BaCdNaSb (F-43m) by DFT-PBEsol (remark: doubtful) → total (electronic + ionic) dielectric constant 52.7
CoGeSc2Si (C2/m) by r²SCAN+rVV10 → electronic density of states near the Fermi level (within about 0.2 eV) 0.577 states/eV per atom
AsBaMn2P (I4mm) by MACE-MPA-0 (machine-learned potential) → elastic constant C44 51.84 GPa, Hill-averaged Poisson ratio 0.261, polycrystalline longitudinal sound velocity 4.837 km s⁻¹, transverse sound velocity vt of the polycrystalline aggregate 2.752 km s⁻¹, ΘD (elastic) 338.5 K
CoB (cobalt monoboride) (Pnma), (100)-plane biaxial strain: +1.5% by DFT-r2SCAN (remark: doubtful: two programs disagree under PBEsol) → extinction coefficient at 589 nm 3.783, extinction coefficient at 193 nm 1.838
Ba2PbTe3 (P-3m1), (0001)-plane biaxial strain: -1% by TPSS → effective mass of electrons 0.26 m0
BeSeTeZn (Pmm2) by DD-r²SCANH+SOC → calculated minimum direct band gap 2.562 eV
Br6Ni2Pb (P-31m) by r²SCAN+rVV10+SOC → calculated energy band gap 1.30 eV
AgAuSn4 (R-3m) by DFT-PBEsol (remark: doubtful: the cells may differ in a second way, such as a distortion that only some of them made, so their differences needn't come from the stated change) → relative energy E_rel (reference: P4/mmm ordering) -2.833 meV per atom
BiCu3InNi (P3m1) by revTPSS → calculated energy band gap 0.00 eV
S6SnWZr (Cm) by PET-MAD-S 1.6 (machine-learned potential) (remark: doubtful: it includes the strain energy of another functional's geometry) → formation enthalpy -0.93 eV atom⁻¹
AsCuSr (P63/mmc) by PET-OMAD-S (machine-learned potential) → mean atomic volume 21.7 Å³/atom
Ba3Ti2O7 (Imm2), -3% biaxial strain in the (010) plane, other dimensions held by DFT-r2SCAN → effective mass of electrons 0.65 m0
Co2F8NiSr (P2/m) by SOGGA (remark: not the ground state) → calculated energy band gap 0.18 eV
chalcopyrite silver aluminum selenide, +1% [001] uniaxial strain by DFT-PBEsol → median optical transition energy 4.900 eV, E(ε) − E(0) 0.221 meV per atom, σ (uniaxial, tension positive) 0.305 GPa
TaAu2 (Immm) by PET-OMat-S (machine-learned potential) → softest optical mode frequency at q = 0 (negative if unstable) 82.93 cm⁻¹
Al4BaS8Sr (C222), ε_biax = +2% in the (100) plane, all other strains zero by PET-MAD-S 1.6 (machine-learned potential) → E(ε) − E(0) 4.766 meV per atom, ⟨σ∥⟩ (tension positive) 1.471 GPa
C14H22CuN4 (P-1), under 0.5 GPa by rVV10 (remark: doubtful: the cell isn't fully relaxed) → mean atomic volume 7.9 Å³/atom; vs lab value: C14H22CuN4 (P-1) at ambient pressure: volume 8.91 Å³/atom (173 K, diffraction)
Ti2Nb4Mo8AlAg (C2/m) by TM → calculated energy band gap 0.00 eV
Al8NbNi2 (Immm), (100)-plane biaxial strain: +4.5% by PET-OMAD-S (machine-learned potential) → E(ε) − E(0) 29.67 meV per atom, ⟨σ∥⟩ (tension positive) 6.617 GPa
MgPb3S4 (C2/m), (001)-plane biaxial strain: +1% by DFT-HSE06 → lattice parameter along the a axis 13.71 Å, unit-cell parameter b 4.118 Å, c-axis lattice parameter 7.141 Å, density ρ 6.492 g/cc, average nearest-neighbor distance 2.734 Å, minimum first-shell coordination distance d_min of Mg 2.627 Å
Ca2N3PSnTi (Pm) by MS-PBEl → calculated minimum direct band gap 0.417 eV
Al4C5Hf (R-3m), lattice fixed to that of HfTi4C5 by DFT-PBEsol → electronic density of states near the Fermi level (within about 0.2 eV) 0.502 states/eV per atom
Fe (iron) (Fm-3m), moments at tetrahedral angles by AM05 → calculated energy band gap 0.00 eV; vs lab value: Fe (phase not stated): band gap 0 eV (a metal, no gap)
V3W5 (Im-3m) by MACE-MPA-0 (machine-learned potential) → softest optical mode frequency at q = 0 (negative if unstable) 141.3 cm⁻¹